GGA-PBEsol gives ThTeF2 [Pmmn] an energy at which optical absorption first reaches 10 per micrometre of 1.665 eV, a R(589 nm) of 30.05 %, an index of refraction n for 589 nm light of 3.206, a 589 nm extinction coefficient of 0.800, an index of refraction n for 193 nm light of 1.447 and a 193 nm extinction coefficient of 1.856.

GAM gives Mg2Ta2O7 [C2/m] an energy at which optical absorption first reaches 10 per micrometre of 4.653 eV, a R(589 nm) of 11.09 %, an index of refraction n for 589 nm light of 1.998, a 589 nm extinction coefficient of 0.000, an index of refraction n for 193 nm light of 2.285 and a 193 nm extinction coefficient of 0.728.

GGA-PBEsol predicts that Ba2ScBiSn2O9 [Cmmm, #65] has an energy at which optical absorption first reaches 10 per micrometre of 2.985 eV, a R(589 nm) of 20.46 %, an index of refraction n for 589 nm light of 2.652, a 589 nm extinction coefficient of 0.000, an index of refraction n for 193 nm light of 2.133 and a 193 nm extinction coefficient of 1.304.

GGA-PBEsol gives K2RbAsF6 [Fm-3m, #225] an energy at which optical absorption first reaches 10 per micrometre of 4.165 eV, a R(589 nm) of 5.613 %, an index of refraction n for 589 nm light of 1.621, a 589 nm extinction coefficient of 0.000, an index of refraction n for 193 nm light of 1.486 and a 193 nm extinction coefficient of 0.051.

r2SCAN meta-GGA gives NaGaAsH [P63mc, #186] (in the NaGaPH lattice) an energy at which optical absorption first reaches 10 per micrometre of 3.186 eV, a R(589 nm) of 24.92 %, an index of refraction n for 589 nm light of 2.994, a 589 nm extinction coefficient of 0.001, an index of refraction n for 193 nm light of 2.066 and a 193 nm extinction coefficient of 1.913.

HSE06 hybrid DFT gives Ca2As2O7 [P-1] an energy at which optical absorption first reaches 10 per micrometre of 6.569 eV, a R(589 nm) of 6.549 %, an index of refraction n for 589 nm light of 1.688, a 589 nm extinction coefficient of 0.000, an index of refraction n for 193 nm light of 2.053 and a 193 nm extinction coefficient of 0.101.

rev-vdW-DF2 predicts that Hf2SnS4Se2 [P3m1, #156] (under biaxial strain of +0.75% in the (0001) plane) has an energy at which optical absorption first reaches 10 per micrometre of 1.754 eV, a R(589 nm) of 40.16 %, an index of refraction n for 589 nm light of 4.058, a 589 nm extinction coefficient of 1.243, an index of refraction n for 193 nm light of 1.877 and a 193 nm extinction coefficient of 2.487.

LAK predicts that YScO3 [Pnma, #62] has an energy at which optical absorption first reaches 10 per micrometre of 5.630 eV, a R(589 nm) of 12.34 %, an index of refraction n for 589 nm light of 2.083, a 589 nm extinction coefficient of 0.000, an index of refraction n for 193 nm light of 2.874 and a 193 nm extinction coefficient of 0.811.

r2SCAN meta-GGA gives YGaCO [P63mc] an energy at which optical absorption first reaches 10 per micrometre of 3.245 eV, a R(589 nm) of 24.02 %, an index of refraction n for 589 nm light of 2.922, a 589 nm extinction coefficient of 0.000, an index of refraction n for 193 nm light of 2.621 and a 193 nm extinction coefficient of 1.629.

evGW0@r2SCAN gives LaAlSe2 [Cm, #8] (under 3 GPa) an energy at which optical absorption first reaches 10 per micrometre of 2.457 eV, a R(589 nm) of 33.26 %, an index of refraction n for 589 nm light of 3.720, a 589 nm extinction coefficient of 0.129, an index of refraction n for 193 nm light of 2.736 and a 193 nm extinction coefficient of 2.096.

r2SCAN+D4 gives CdI2-type SiS2 an energy at which optical absorption first reaches 10 per micrometre of 4.112 eV, a R(589 nm) of 22.51 %, an index of refraction n for 589 nm light of 2.805, a 589 nm extinction coefficient of 0.000, an index of refraction n for 193 nm light of 3.570 and a 193 nm extinction coefficient of 1.864.

r2SCAN meta-GGA predicts that cubic spinel Ge3N4 (under biaxial strain of -0.8% in the (110) plane) has an energy at which optical absorption first reaches 10 per micrometre of 4.367 eV, a R(589 nm) of 19.08 %, an index of refraction n for 589 nm light of 2.551, a 589 nm extinction coefficient of 0.000, an index of refraction n for 193 nm light of 3.112 and a 193 nm extinction coefficient of 0.937. Measurements on unstrained Ge3N4 (Fd-3m) find a refractive index of 2.4 (Brillouin scattering combined with laser ultrasonics).